Simulation summary

Q: What does MACE-MPA-0 (machine-learned potential) give for Ca$_3$MgO$_4$ (Pm-3m)?
A: The volume is 13.2 Å³ per atom.

Q: What does SevenNet-l3i5 (machine-learned potential) give for SnSiO4 (Cmmm)?
A: The volume is 10.1 Å³ per atom.

Q: What does PET-MAD-S 1.6 (machine-learned potential) give for SSe$_7$Sn$_4$ (C2)?
A: The volume is 31.2 Å³ per atom.

Q: What does GFN1-xTB (tight binding) give for GeSi$_4$Sn$_3$ (Pm)?
A: The volume is 25.1 Å³ per atom.

Q: What does optB88-vdW give for Be$_5$O$_6$Zn (Cm) (remark: doubtful: the cell isn't fully relaxed)?
A: The volume is 7.8 Å³ per atom.

Task: estimate the CHGNet 0.3.0 (machine-learned potential) result for zinc-blende AlP (F-43m).
Answer: volume 20.9 Å³ per atom

Task: estimate the PBE+D3(BJ) result for SSeTa (R3m).
Answer: volume 19.8 Å³ per atom

Q: What does DFT (PBEsol) give for ZrS$_2$ (zirconium disulfide) (Pnma)?
A: The volume is 17.4 Å³ per atom.

Task: estimate the vdW-DF-cx result for Y6Tl2SiC (Fm-3m).
Answer: volume 26.4 Å³ per atom

Task: estimate the PET-OMAD-S (machine-learned potential) result for Ag$_3$Zn (Pm-3m).
Answer: volume 15.9 Å³ per atom

Q: What does PW91 give for MoW$_2$ (Fmmm)?
A: The volume is 16.1 Å³ per atom.

Q: What does DFT (PBEsol) give for N$_4$Ti$_5$Zr$_3$ (Amm2)?
A: The volume is 13.4 Å³ per atom.

Task: estimate the PET-OMat-S (machine-learned potential) result for AlGa$_3$N$_2$P$_2$ (Cmm2).
Answer: volume 15.7 Å³ per atom

Q: What does PET-OMat-S (machine-learned potential) give for Cd$_4$SSe$_2$Te$_2$Zn (Cm)?
A: The volume is 30.0 Å³ per atom.

Q: What does DFT (PBEsol) give for BaO$_6$SnSrZr (P4$_2$/mmc)?
A: The volume is 14.0 Å³ per atom.

Task: estimate the DFT-LDA result for Bi$_2$GeTe$_4$ (R-3m).
Answer: volume 31.0 Å³ per atom
Measurements on Bi2GeTe4 (R-3m) find a volume of 29.61 Å³/atom (diffraction).

Task: estimate the r2SCAN meta-GGA result for Ge$_4$Sn (Imm2).
Answer: volume 25.1 Å³ per atom

Q: What does r2SCAN meta-GGA give for Sn3Ge5 (R3)?
A: The volume is 25.0 Å³ per atom.

Task: estimate the DFT (PBEsol) result for PdPt$_3$Sb$_4$Sc$_4$ (P-43m).
Answer: volume 20.9 Å³ per atom

Q: What does CHGNet 0.3.0 (machine-learned potential) give for galena (lead(II) sulfide)?
A: The volume is 27.2 Å³ per atom.
Measurements on PbS (Fm-3m) find a volume of 25.91 Å³/atom (150 K, diffraction).

Q: What does DFT (PBEsol) give for AlIn$_3$P$_3$Sb (Cm)?
A: The volume is 26.2 Å³ per atom.

Q: What does DFT (PBEsol) give for Ag$_4$Cd$_3$Cu$_4$Zn (Pmm2)?
A: The volume is 16.1 Å³ per atom.

Task: estimate the DFT (PBEsol) result for C$_2$SiTa (R3m).
Answer: volume 12.2 Å³ per atom

Q: What does DFT (PBEsol) give for TaWO4 (Pmmm)?
A: The volume is 11.4 Å³ per atom.

Task: estimate the PET-MAD-S 1.6 (machine-learned potential) result for NbW$_2$ (P-3m1).
Answer: volume 16.6 Å³ per atom

Task: estimate the DFT (PBEsol) result for WN (P63mc).
Answer: volume 11.6 Å³ per atom
As measured, WN (P-6m2) has a volume of 10.23 Å³/atom (diffraction).

Task: estimate the DFT-LDA result for calcite (calcium carbonate).
Answer: volume 11.6 Å³ per atom
In experiments on it, the volume is 12.14 Å³/atom (diffraction).

Q: What does SevenNet-l3i5+D3(BJ) (machine-learned potential) give for AlGa$_4$InN$_6$ (Cm)?
A: The volume is 11.9 Å³ per atom.

Q: What does EAM (force field) give for Co$_2$Ni$_2$Pd (I4mm)?
A: The volume is 11.9 Å³ per atom.

Task: estimate the optB88-vdW result for NiAs-type vanadium phosphide.
Answer: volume 13.6 Å³ per atom
When VP (P63/mmc) is measured, the volume is 13.62 Å³/atom (diffraction).

Q: What does PET-MAD-S 1.6 (machine-learned potential) give for η-AuSn$_4$ (Ccce)?
A: The volume is 25.6 Å³ per atom.
In the lab, AuSn4 (Aea2) shows a volume of 24.84 Å³/atom (diffraction).

Q: What does DFT (PBEsol) give for wurtzite GaSb (P63mc)?
A: The volume is 28.5 Å³ per atom.